DyPtCuGe$_{2}$ (space group P4/nmm) by GGA-PBE -> volume 18.1 Å³/atom
PbBi2Se4 (space group R-3m) by rev-vdW-DF2 -> volume 29.1 Å³/atom
LiNd$_{2}$BiO$_{6}$ (space group P2$_{1}$/c) by r2SCAN meta-GGA -> volume 13.3 Å³/atom
Tb$_{6}$OsIr (space group P2$_{1}$/m) by GGA-PBEsol -> volume 25.8 Å³/atom
CaEr$_{6}$Pt$_{2}$Po$_{2}$ (space group Imm2) by r2SCAN meta-GGA -> volume 27.8 Å³/atom
RbFeF3 (space group P4/mmm) by r²SCAN+U -> volume 14.6 Å³/atom
Rb3NiO2(O2)2 (space group C2/c) by r²SCAN+U -> volume 20.1 Å³/atom
Rh$_{2}$Ir$_{2}$Pt$_{2}$Al$_{7}$ (space group R-3m) by r2SCAN meta-GGA -> volume 14.3 Å³/atom
NaPO$_{3}$ (space group P2$_{1}$2$_{1}$2$_{1}$) by HSE06 hybrid DFT -> volume 13.7 Å³/atom [experiment: NaPO3 (P21/c): volume = 13.12 Å³/atom (diffraction)]
RaZnBi$_{2}$ (space group I4/mmm) by r²SCAN+rVV10 -> volume 33.4 Å³/atom
orthorhombic SrCdO₂ (space group Pmmn, no. 59) by HSE06 hybrid DFT -> volume 14.9 Å³/atom
NaBaYWO$_{6}$ (space group F-43m) by HSE06 hybrid DFT -> volume 14.2 Å³/atom
Hf$_{3}$PbC$_{2}$ (space group P6$_{3}$/mmc) by r2SCAN meta-GGA -> volume 16.1 Å³/atom
Ca$_{7}$La (space group Im-3m) by r2SCAN meta-GGA -> volume 42.1 Å³/atom
NbBe$_{4}$Al (space group Cmmm), no spin by r2SCAN meta-GGA -> volume 10.8 Å³/atom
ZrTaN$_{3}$ (space group R-3) by r2SCAN meta-GGA -> volume 12.2 Å³/atom
Sc$_{2}$TiRh$_{4}$Be (space group P4/mmm), no spin by r2SCAN meta-GGA -> volume 14.6 Å³/atom
Na$_{2}$LiGaH$_{6}$ (space group Fm-3m) by GGA-PBEsol -> volume 9.7 Å³/atom
Si$_{2}$P$_{3}$H$_{5}$ (space group R3) by r2SCAN meta-GGA -> volume 19.6 Å³/atom
quadruple perovskite BiMn$_{7}$O$_{12}$ (space group Cm) by r²SCAN+U -> volume 10.5 Å³/atom
LiAl2B6 (space group P6/mmm) by GGA-PBE -> volume 8.4 Å³/atom
Sc$_{2}$Pd$_{2}$In (space group P4/mbm) by r2SCAN meta-GGA -> volume 19.0 Å³/atom
cubic Mg$_{2}$Si by r²SCANh -> volume 21.1 Å³/atom [experiment: volume = 21.22 Å³/atom (diffraction)]
Mn2AsCl (space group P4mm) by r²SCAN+U+rVV10 -> volume 21.5 Å³/atom